First-principles data

Compound	Symmetry	observed	Functional	Result
potassium dithiomolybdate	C2/m, No. 12	-	DFT (PBE)	average volume per atom 25.0 A^3/atom
Cr2V3Se6	R3	-	HSE06 hybrid DFT	calculated smallest valence-to-conduction band separation at the same k-point 1.07 eV
tin(IV) bromide	P2_1/c, No. 14	density = 3.7 g/cm³ (298 K), cohesive energy = 2.28 eV per atom (heats of formation)	r2SCAN+rVV10	crystal density 4.11 g/cm3; E_hull (compound itself excluded from the hull) -157 meV/atom; cohesion energy 2.62 eV/atom
BeNiF5	P1	-	r2SCAN+U	average volume per atom 11.0 A^3/atom
LaY2ScO6	P-1, No. 2	-	DFT (PBE)	net magnetization 0.00 μB per atom
CsGeBr2Cl	Cm, No. 8	-	r2SCAN+rVV10	average volume per atom 33.7 A^3/atom
rock-salt europium monoxide	-	-	the Hubbard-I limit (on PBEsol, with multiplets scaled to measurement)	f-ion oxidation state (Hubbard-I) 2
CsNaAs2O6	P1	-	r2SCAN meta-GGA	E_f -1.62 eV/atom